DFT results

Compound & Symmetry & Functional & Density ρ [g/cm^3] & Mean nearest-neighbour distance [Å] & Unit cell dimension a [Å] & Unit cell dimension c [Å] & Shortest Ga nearest-neighbor distance [Å] & experimental value \\
\hline
GaS & R3m, #160 & PBE+D3(BJ) & 3.900 & 2.355 & 3.608 & 23.07 & 2.355 & a = 3.601, c = 23.38 Å (3-layer polytype, powder, X-ray diffraction); GaS (P63/mmc): density = 3.86 g/cm³ (298 K) \\